Simulation summary

Q: What does r²SCAN give for La3Y3InGa2Ge3 (C2) (-1.5% biaxial strain in the (001) plane)?
A: The atomic volume is 26 Å3/atom.

Task: estimate the HSE result for orthorhombic SnAg3 (Pmm2, orthorhombic) (remark: doubtful: the k-mesh, or the interpolation on it, may be too coarse).
Answer: density of states within about 0.2 eV of the Fermi energy 0.251 states/eV per atom

Task: estimate the vdW-DF3-opt1 result for tetragonal InV2 (I4/mmm, tetragonal) (remark: without LO-TO splitting).
Answer: ω_max(Γ) 296 cm⁻¹

Q: What does SevenNet-0 (machine-learned potential) give for hexagonal CdZr2C (P6_3/mmc, hexagonal)?
A: The atomic volume is 18 Å3/atom.

Q: What does DFT-LDA give for RhNi2Mg3 (P4/mmm)?
A: The atomic volume is 14 Å3/atom.

Task: estimate the DD-RSH-CAM result for monoclinic Pb5SrTe6 (C2/m, monoclinic) ((010)-plane biaxial strain: +1.5%).
Answer: computed Eg^dir 1.433 eV

Task: estimate the TPSS result for BaPb2V6O18 (C2) (+4.5% shear strain between [001] and [010]).
Answer: computed band-gap energy 2.8 eV

Task: estimate the HSE result for In2AlP2As (P3m1).
Answer: computed band-gap energy 1.8 eV

Task: estimate the GGA-PBEsol result for monoclinic W2GaCuO8 (C2/c, monoclinic).
Answer: formation energy per atom -1.9 eV/atom

Q: What does HISS+SOC give for Cd3In2GaP3Se3 (Cm) (at 3 GPa)?
A: The minimum optical phonon frequency ω_min at the Γ point (imaginary modes negative) is 46.52 cm⁻¹.

Task: estimate the HSE result for rhombohedral MgBa2B2O6 (R-3m, rhombohedral).
Answer: computed Eg^dir 6.610 eV

Q: What does MS-PBEl give for L12 Pd3Fe (at a pressure of 2.5 GPa)?
A: The magnetic moment is 1.1 μB/atom.
In the lab, Pd3Fe (Pm-3m) at ambient pressure shows a saturation moment per atom of 1.1 μB (magnetic induction).

Q: What does PBEsol+DMFT give for orthorhombic PdPtNi2V2 (Pmm2, orthorhombic)?
A: The max. long-lived d moment (PM state) is 0.377 μ_B, the highest instantaneous on-site magnetic moment of the d electrons is 1.968 μ_B and the quasiparticle mass renormalisation is 1.426.

Q: What does PBEsol+D3 give for Ga2AlP3 (C222) (remark: doubtful: it includes the strain energy of another functional's geometry)?
A: The formation energy per atom is -0.5 eV/atom.

Task: estimate the vdW-DF3-opt2 result for rhombohedral Sc2MgSe4 (R-3m, rhombohedral).
Answer: formation energy per atom -1.4 eV/atom

Task: estimate the EAM (force field) result for Ti4WNi3 (P4/mmm) (remark: doubtful: it relaxed to a cell whose proportions differ from the given one's by over 8%).
Answer: atomic volume 15 Å3/atom

Q: What does DFT-LDA give for Ti3Ir2AuGa2Al (Amm2) (remark: doubtful: it includes the strain energy of another functional's geometry)?
A: The formation energy per atom is -0.7 eV/atom.

Task: estimate the GGA-PBEsol result for rhombohedral Sn3Si4C3 (R3m, rhombohedral) ((0001)-plane biaxial strain: +3%).
Answer: computed band-gap energy 0.0 eV

Task: estimate the r²SCAN result for cubic HgSrKSb (F-43m, cubic).
Answer: directional harmonic mean hole mass ⟨1/mh*⟩⁻¹ 0.338 mₑ

Task: estimate the GGA-PBEsol result for tetragonal Pt3Cr2 (I4/mmm, tetragonal) (fixed V2Pt3 cell).
Answer: minimum optical phonon frequency ω_min at the Γ point (imaginary modes negative) 64.57 cm⁻¹

Q: What does r²SCAN give for triclinic ordered CdSi0.5Ge0.5P0.5As1.5 (P1, triclinic)?
A: The atomic volume is 24 Å3/atom.

Task: estimate the rigid-ion Morse (force field) result for orthorhombic Zn2SiO4 (Cmmm, orthorhombic) (remark: without LO-TO splitting).
Answer: ω_max(Γ) 872 cm⁻¹

Task: estimate the MACE-MPA-0+D3(BJ) (machine-learned potential) result for orthorhombic Ba3SiO (Imma, orthorhombic) (at a pressure of 1.5 GPa).
Answer: atomic volume 29 Å3/atom

Task: estimate the GFN1-xTB (tight binding) result for Al4PAs2Sb (I-42m).
Answer: atomic volume 22 Å3/atom

Task: estimate the PET-OMat-S+D3(BJ) (machine-learned potential) result for monoclinic Y2S3 (C2/c, monoclinic).
Answer: atomic volume 25 Å3/atom
In the lab, Y2S3 (P21/m) shows a volume of 23.57 Å³/atom (293 K, diffraction).

Q: What does DFT-LDA give for orthorhombic Al4N2PAs (Pmm2, orthorhombic)?
A: The atomic volume is 15 Å3/atom.

Q: What does PET-OMat-S (machine-learned potential) give for rhombohedral InNi2Ba2 (R-3m, rhombohedral)?
A: The elastic constant C11 is 58.22 GPa, the elastic constant C12 is 30.94 GPa, the elastic constant C13 is 0.88 GPa, the elastic constant C33 is 22.64 GPa and the elastic constant C44 is -3.05 GPa.

Task: estimate the LAK result for GeSbTe3 (P21/m) (at 0.5 GPa).
Answer: computed band-gap energy 0.0 eV

Task: estimate the optPBE-vdW result for monoclinic ordered GaP0.25As0.75 (Pm, monoclinic).
Answer: formation energy per atom -0.3 eV/atom

Task: estimate the SevenNet-l3i5 (machine-learned potential) result for BaWF6 (Fm-3m) (-1% uniaxial strain along [001]) (remark: without LO-TO splitting).
Answer: ω_max(Γ) 604 cm⁻¹

Q: What does DFT-LDA give for Al4PN3 (Pm-3m)?
A: The polycrystalline shear wave velocity is 6.724 km/s and the elastic-constant Debye temperature TD is 1018 K.

Task: estimate the HISS+SOC result for tetragonal GaRh2CaSi (I4mm, tetragonal) (at a pressure of 15 GPa).
Answer: computed band-gap energy 0.0 eV